Within vdW-DF2, a sheet of SnS (on the lattice of PbS) is found to have a VBM depth below vacuum of 4.91 eV.
Within revPBE, cubic BaTiO3 (space group Pm-3m) is found to have a calculated band gap E_g of 1.68 eV. In the lab, BaTiO3 (Pm-3m) shows a band gap of 3.41 eV (thermal gap from high-temperature equilibrium conductivity (above 600 C), conductivity minimum vs PO2).
WNb2 (space group No. 164) ((0001)-plane biaxial strain: +1%) was studied in r²SCAN (remark: doubtful), where its mean Fermi velocity ⟨v_F⟩ equals 4.897 10⁵ m/s.
Within PET-OMAD-S (machine-learned potential), SnGeSiN4 (space group No. 6) ((100)-plane biaxial strain: +1.5%) is found to have a strain energy of 5.054 meV per atom and a half-trace of the in-plane stress tensor (compression negative) of 4.133 GPa.
Within PBE+D3(BJ), WMoSe4 (space group No. 59) ((010) in-plane biaxial strain of +1%, no out-of-plane cell relaxation) is found to have a calculated direct band gap of 1.130 eV. As measured, unstrained WMoSe4 (alloy, P63/mmc) has a smallest direct gap of 1.6 eV (80 K, reflectance).
NaSb (space group P63/mmc) was studied in HSEsol, where its calculated band gap E_g equals 0.00 eV. In experiments on NaSb (monoclinic, P21/c), the band gap is 0.8 eV (approximate).
Ti2N (space group No. 166) was studied in PET-OMAD-S (machine-learned potential), where its elastic stiffness coefficient c11 equals 310.3 GPa, its elastic stiffness coefficient c12 equals 92.17 GPa, its elastic stiffness coefficient c13 equals 81.70 GPa, its elastic stiffness coefficient c33 equals 362.8 GPa and its elastic stiffness coefficient c44 equals 3.66 GPa.
Cs2PbTe3 (space group No. 63) was studied in GGA-PBEsol, where its theoretical density equals 5.330 g/cm3, its mean nearest-neighbour (NN) spacing equals 3.214 Å, its lattice parameter a equals 16.68 Å, its b equals 10.69 Å, its c equals 5.982 Å and its mean radius of the first coordination shell around the tellurium site equals 2.964 Å.